First-principles data

NiCu3 (R-3m, No. 166) | DFT (PBEsol) | mass per unit volume 9.371 g/cm3 | mean nearest-neighbor separation 2.485 Å | length of lattice vector a 2.498 Å | c lattice constant 24.54 Å | mean Ni-site bond distance (CN = 12) 2.489 Å
TlSbO3 (R-3, No. 148) | DFT (PBE) | mass per unit volume 5.925 g/cm3 | mean nearest-neighbor separation 2.137 Å | length of lattice vector a 5.409 Å | mean Tl-site bond distance (CN = 3) 2.571 Å [measured: a = 5.315, c = 21.514 Å (powder, X-ray diffraction)]
beta-Si3N4 (P63/m), started as P63/m | DFT (PBE) | mass per unit volume 3.134 g/cm3 | mean nearest-neighbor separation 1.744 Å | length of lattice vector a 7.661 Å | c lattice constant 2.925 Å | minimum distance from Si to any other atom 1.742 Å [measured: density = 3.2 g/cm³ (β, whisker), a = 7.606 Å (β)]
KI (Pm-3m) | r2SCAN meta-GGA | mass per unit volume 3.482 g/cm3 | mean nearest-neighbor separation 3.719 Å | length of lattice vector a 4.294 Å | mean K-site bond distance (CN = 8) 3.719 Å [measured: KI (Fm-3m): density = 3.1257 g/cm³]
GaAlN2 (I4_1/amd, No. 141) | DFT (PBEsol) | mass per unit volume 5.841 g/cm3 | mean nearest-neighbor separation 2.036 Å | length of lattice vector a 4.135 Å | c lattice constant 8.297 Å | minimum distance from Ga to any other atom 2.068 Å
CsCl-type PtAl | DFT (PBEsol) | mass per unit volume 12.86 g/cm3 | mean nearest-neighbor separation 2.651 Å | length of lattice vector a 3.061 Å | mean Pt-site bond distance (CN = 8) 2.651 Å [measured: PtAl (P213): density = 12.8 g/cm³ (X-ray)]
HfGeO4 (I41md) | DFT (PBE) | mass per unit volume 7.686 g/cm3 | mean nearest-neighbor separation 1.935 Å | length of lattice vector a 6.629 Å | c lattice constant 6.196 Å | mean Ge-site bond distance (CN = 6) 1.957 Å
Al2ScIn3N6 (C2, No. 5) | r2SCAN meta-GGA | mass per unit volume 6.584 g/cm3 | mean nearest-neighbor separation 2.143 Å | length of lattice vector a 5.475 Å | b lattice parameter 9.482 Å | c lattice constant 5.476 Å | lattice angle β of the conventional cell 110.6 °
LuCo6Ge6 (P6/mmm, No. 191) | DFT (PBE) | mass per unit volume 9.164 g/cm3 | mean nearest-neighbor separation 2.463 Å | length of lattice vector a 5.078 Å | c lattice constant 7.826 Å | mean Lu-site bond distance (CN = 20) 3.073 Å
zincblende CdTe, uniaxial [110] strain of +1.2% | r2SCAN meta-GGA | mass per unit volume 5.631 g/cm3 | mean nearest-neighbor separation 2.841 Å | shortest center-to-vertex distance in the Cd coordination polyhedron 2.841 Å | distance from cadmium to the furthest atom in its first coordination sphere 2.846 Å | mean strain normal to the load axis -0.407 % [measured: unstrained CdTe (F-43m): density = 5.854 g/cm³ (given as specific gravity)]
Sr3HfZrO7 (I4mm, No. 107) | DFT (PBEsol) | mass per unit volume 6.101 g/cm3 | mean nearest-neighbor separation 2.182 Å | length of lattice vector a 4.105 Å | c lattice constant 20.82 Å | mean Zr-site bond distance (CN = 6) 2.064 Å
Sr2SnPbO6 (P4/mmm) | DFT (PBE) | mass per unit volume 6.705 g/cm3 | mean nearest-neighbor separation 2.241 Å | length of lattice vector a 4.195 Å | c lattice constant 8.404 Å | mean Pb-site bond distance (CN = 6) 2.122 Å
Li4AgBr5 (I4/mmm, No. 139) | DFT (PBE) | mass per unit volume 4.014 g/cm3 | mean nearest-neighbor separation 2.732 Å | length of lattice vector a 3.969 Å | c lattice constant 28.11 Å | mean Br-site bond distance (CN = 6) 2.808 Å
OsPSb (Pmn2_1, No. 31) | DFT (PBE) | mass per unit volume 10.35 g/cm3 | mean nearest-neighbor separation 2.446 Å | length of lattice vector a 3.101 Å | b lattice parameter 5.597 Å | c lattice constant 6.339 Å | mean Sb-site bond distance (CN = 4) 2.678 Å
HgZnO2 (P3m1, No. 156) | DFT (PBEsol) | mass per unit volume 8.732 g/cm3 | mean nearest-neighbor separation 2.007 Å | length of lattice vector a 3.324 Å | c lattice constant 5.921 Å | mean Hg-site bond distance (CN = 4) 2.243 Å
NbWSe4 (P-3m1, No. 164) | rev-vdW-DF2 | mass per unit volume 7.703 g/cm3 | mean nearest-neighbor separation 2.576 Å | length of lattice vector a 3.374 Å | c lattice constant 25.92 Å | mean Se-site bond distance (CN = 3) 2.576 Å
AlCl3 (R-3, No. 148) | rVV10 | mass per unit volume 2.477 g/cm3 | mean nearest-neighbor separation 2.347 Å | length of lattice vector a 5.979 Å | c lattice constant 17.32 Å | mean Al-site bond distance (CN = 6) 2.348 Å [measured: AlCl3 (C2/m): density = 2.4 g/cm³ (293 K, from specific gravity)]
SrCo2 (Fd-3m, No. 227) | DFT (PBEsol) | mass per unit volume 6.952 g/cm3 | mean nearest-neighbor separation 2.738 Å | length of lattice vector a 7.323 Å | mean Co-site bond distance (CN = 6) 2.589 Å
PdAg3 (Cmmm, No. 65) | DFT (PBE) | mass per unit volume 10.45 g/cm3 | mean nearest-neighbor separation 2.880 Å | length of lattice vector a 5.795 Å | b lattice parameter 8.051 Å | c lattice constant 2.929 Å | mean Pd-site bond distance (CN = 12) 2.891 Å
SbBN2 (Pmmn, No. 59) | DFT (PBE) | mass per unit volume 5.481 g/cm3 | mean nearest-neighbor separation 1.640 Å | length of lattice vector a 2.729 Å | b lattice parameter 4.689 Å | c lattice constant 7.603 Å | mean Sb-site bond distance (CN = 3) 2.284 Å
LiZn (Pm-3m, No. 221) | DFT (PBEsol) | mass per unit volume 4.257 g/cm3 | length of lattice vector a 3.044 Å
Na2Cl3 (R-3c) | DFT (PBEsol) | mass per unit volume 2.134 g/cm3 | mean nearest-neighbor separation 2.756 Å | length of lattice vector a 7.455 Å | c lattice constant 14.78 Å | mean Cl-site bond distance (CN = 4) 2.772 Å
SnGe7Te8 (Cm, No. 8) | rVV10 | mass per unit volume 5.709 g/cm3 | mean nearest-neighbor separation 2.887 Å | length of lattice vector a 8.886 Å | b lattice parameter 8.648 Å | c lattice constant 12.47 Å | lattice angle β of the conventional cell 90.18 °
SbSe2F (P4_2/mmc, No. 131) | DFT (PBEsol) | mass per unit volume 3.865 g/cm3 | mean nearest-neighbor separation 2.510 Å | length of lattice vector a 4.942 Å | c lattice constant 10.51 Å | mean Se-site bond distance (CN = 2) 2.549 Å